First-principles data

[r²SCAN] ordered Hf₀.₂₅Zr₀.₂₅Ti₀.₅O₂ [Cm, monoclinic], -0.8% biaxial strain in the (001) plane: electron effective mass m* = 0.92 m_e
[r²SCAN] Cd₃Ir₂Sc₃ [P6̄2m, hexagonal]: formation energy per atom = -0.64 eV atom⁻¹
[GFN1-xTB (tight binding)] Ge₁₁Pb [C222, orthorhombic]: calculated bandgap = 0.00 eV
[B1WC] RuFeP4 [P2/m], +1% biaxial strain in the (001) plane: calculated bandgap = 1.26 eV
[r²SCAN] Ni₅Pd₂Pt [Cmmm, orthorhombic]: total magnetic moment per atom = 0.64 μ_B/atom
[SevenNet-0 (machine-learned potential)] YGeTaO6 [P42nm]: shear modulus (VRH average) = 79.00 GPa, Young's modulus (Voigt–Reuss–Hill average) = 206.7 GPa, C11 = 235.3 GPa, C12 = 146.5 GPa, C13 = 121.9 GPa, C33 = 385.6 GPa
[N12-SX] H₉Li₂MgNi₃ [P3̄m1, trigonal], +3% biaxial strain in the (0001) plane: DOS near EF (about ±0.4 eV) = 0.114 states/eV per atom
[PBEsol] ordered GeSe₀.₈Te₀.₂ [I4/mmm, tetragonal]: formation energy per atom = -0.19 eV atom⁻¹
[MACE-MPA-0 (machine-learned potential)] TlSe-type In₀.₅Ga₀.₅Te: volume per atom = 31.4 Å^3/atom
[SevenNet-0 (machine-learned potential)] Sc₄Se [Cmce, orthorhombic]: min. optical phonon freq. at Γ (imag. as negative) = 64.24 cm-1
[LDA] rhombohedral bismuth ferrite, +6.75% shear strain between [1-100] and [0001]: calculated bandgap = 1.01 eV
[PBEsol] HgZnSeTe [Cc]: calculated Eg (direct) = 0.184 eV
[PET-OMat-S (machine-learned potential)] AlCu₂Fe [Fm3̄m, cubic] (remark: not the ground state): shear modulus (VRH average) = 27.89 GPa, Young's modulus (Voigt–Reuss–Hill average) = 77.77 GPa, C11 = 123.4 GPa, C12 = 121.8 GPa, C44 = 89.02 GPa, ν (Hill average) = 0.394
[SG4] CuPtRhTi [Pmmm, orthorhombic], at 4.5 GPa: DOS near EF (about ±0.2 eV) = 0.207 states/eV per atom, avg. Fermi velocity vF = 4.147 10⁵ m/s
[HSE12] CdMg₄O₆Zn [C2, monoclinic], +2% uniaxial strain along [010]: calculated bandgap = 4.12 eV
[r²SCAN] AuIn₂Ni₁₁Sc₂ [I4/mmm, tetragonal]: DOS near EF (about ±0.4 eV) = 0.658 states/eV per atom, electron spin polarization in an energy window around EF = -43.51 %, maximum atom-resolved spin moment = 0.309 μB
[r²SCAN] ordered Ba₀.₅Sr₀.₅PbS₂ [P2/m, monoclinic]: mass density = 5.573 g/cm^3, mean NN distance = 3.032 Å, cell length a = 7.476 Å, unit cell dimension b = 4.326 Å, lattice parameter c = 7.501 Å, ∠(a, c) of the conventional cell = 109.5 °
[HSE06] MnS₄Y₂ [Fd3̄m, cubic]: calculated bandgap = 1.94 eV
[PBEsol] BiCsCuTl [R3m, rhombohedral]: min. optical phonon freq. at Γ (imag. as negative) = 47.53 cm-1
[r²SCAN+D3(BJ)] C₄N₅S₃ [P1̄, triclinic], at 1 GPa: volume per atom = 12.8 Å^3/atom [measured: C4N5S3 (P-1) at ambient pressure: volume 14.26 Å³/atom (293 K, diffraction)]
[HSE06] BiPSSr₄ [I4mm, tetragonal], at 1 GPa: cell length a = 5.375 Å, lattice parameter c = 16.65 Å, mass density = 4.299 g/cm^3, mean NN distance = 2.910 Å, shortest center-to-vertex distance in the S coordination polyhedron = 2.696 Å, distance from sulfur to the furthest atom in its first coordination sphere = 3.057 Å
[vdW-DF-cx] Ti6Al2O [P-3m1]: volume per atom = 14.9 Å^3/atom
[PBEsol] CaO₈Rb₂Se₂ [R3̄m, rhombohedral], -1.5% biaxial strain in the (0001) plane: volume per atom = 15.2 Å^3/atom
[r²SCAN+rVV10] AsCrZr [Pnma, orthorhombic]: DOS near EF (about ±0.4 eV) = 0.389 states/eV per atom, maximum atom-resolved spin moment = 3.020 μB